Compound & Space group & Case & expt. & Theory & Remark & Result \\
\hline
strontium copper cadmium fluoride (SrCuCd2F8) & Cmmm, orthorhombic & - & - & vdW-DF2 & - & largest spin moment on one atom 0.742 μB \\
barium niobium molybdenum oxide (Ba2NbMoO6) & Fm-3m, cubic & at 20 gigapascals & - & AM05 & not the ground state & largest spin moment on one atom 0.000 μB \\
VPtSe3Te & Cm, monoclinic & +2% equibiaxial strain in (100) & - & r2SCAN+D3(BJ) & - & largest spin moment on one atom 1.403 μB; energy relative to the unstrained cell 7.144 meV/atom; mean in-plane stress, positive in tension 2.481 GPa \\
double perovskite LiLa2RuO6 & - & +1% axial strain in the [100] direction & unstrained LiLa2RuO6 (P21/c): ordered moment 2.2 μB (powder, for Ru, neutron diffraction) & HSE06 hybrid DFT & - & largest spin moment on one atom 2.128 μB \\
hafnium vanadium oxide (HfVO4) & C2/m, monoclinic & (001) plane strained biaxially by +2.4%, remaining dimensions unchanged & - & r2SCAN meta-GGA & - & largest spin moment on one atom 1.027 μB; energy relative to the unstrained cell 15.96 meV/atom; mean in-plane stress, positive in tension 8.192 GPa \\
hexagonal Gd2O3 & P-3m1, trigonal & - & - & TASK & - & largest spin moment on one atom 6.746 μB \\
cesium manganese bromide (CsMnBr3) & Pm-3m, cubic & in the CsMnCl3 lattice & unstrained CsMnBr3 (CsNiCl3 type, P63/mmc): ordered moment 3.5 μB (for Mn, 4.5 K) & PBEsol+U & - & largest spin moment on one atom 4.534 μB \\
NpCl3 & P63/m & - & - & HSE06 hybrid DFT & - & largest spin moment on one atom 3.947 μB \\
potassium iron selenide (K2FeSe2) & Ibam, orthorhombic & - & - & HSE06 hybrid DFT & - & largest spin moment on one atom 3.540 μB \\
Mn-Ir-Pt-Sn compound Mn4Ir3PtSn4 & P-43m, cubic & up-up-down-down antiferromagnetic order & - & optPBE-vdW & - & largest spin moment on one atom 3.612 μB \\
lead chromium fluoride (PbCrF6) & Fm-3m, cubic & - & - & HSE12s & - & largest spin moment on one atom 2.091 μB \\
C12H36Cl12O6S6Tc3 & P-1, triclinic & - & - & HSE06 hybrid DFT & - & largest spin moment on one atom 2.322 μB \\
fluorite AmO2 & - & +2.25% equibiaxial strain in (001) & - & LDA+U & - & largest spin moment on one atom 5.670 μB; energy relative to the unstrained cell 12.89 meV/atom; mean in-plane stress, positive in tension 7.436 GPa \\
cesium rubidium manganese oxide (CsRb2MnO4) & I-42m, tetragonal & at 1.5 gigapascals & - & rMS-RPBEl & - & largest spin moment on one atom 1.629 μB \\
CrPt2In & P4/mmm & -2.4% biaxial strain in the (001) plane & - & r2SCAN meta-GGA & - & largest spin moment on one atom 3.749 μB; energy relative to the unstrained cell 12.16 meV/atom; mean in-plane stress, positive in tension -5.482 GPa \\
strontium copper magnesium fluoride (SrCuMg2F8) & Cmmm, orthorhombic & - & - & r2SCAN meta-GGA & - & largest spin moment on one atom 0.799 μB \\
lead iron niobium oxide (Pb2FeNbO6) & Fm-3m, cubic & +2.4% [110] uniaxial strain, lateral dimensions fixed & unstrained PbFe0.5Nb0.5O3 (alloy, rhombohedral perovskite, R3): ordered moment 0.8 μB (polycrystal, for Fe, 77 K, neutron diffraction) & MVS & not the ground state & largest spin moment on one atom 4.159 μB \\
rubidium chromium vanadium chloride (RbCrVCl6) & P-31c, trigonal & (0001) plane strained biaxially by +1.5%, remaining dimensions unchanged & - & GGA-PBEsol & - & largest spin moment on one atom 2.947 μB; energy relative to the unstrained cell 2.490 meV/atom; mean in-plane stress, positive in tension 0.964 GPa \\
Mn-Co-Pd-Au compound MnCoPdAu6 & Cm, monoclinic & - & - & HSE06 hybrid DFT & - & largest spin moment on one atom 4.541 μB \\
strontium copper chromium sulfide (SrCuCrS3) & P21/m, monoclinic & +−+− spin arrangement & - & WC & - & largest spin moment on one atom 2.558 μB; energy relative to the parallel start 14.73 meV per Cr atom \\
Mn-Fe compound MnFe3 & Pmmn, orthorhombic & - & - & GGA-PBEsol & - & largest spin moment on one atom 0.001 μB \\
C12H12Br2Cl2CuN2 & P-1, triclinic & - & - & BEEF-vdW & - & largest spin moment on one atom 0.459 μB \\
magnesium vanadium oxide (Mg2VO3) & Immm, orthorhombic & -2% axial strain in the [010] direction & - & HSE06 hybrid DFT & - & largest spin moment on one atom 2.578 μB; energy relative to the unstrained cell 4.254 meV/atom; uniaxial stress, positive in tension -7.204 GPa \\
cesium manganese ruthenium oxide (CsMnRuO6) & P-31m, trigonal & - & - & HSE06 hybrid DFT & - & largest spin moment on one atom 2.682 μB \\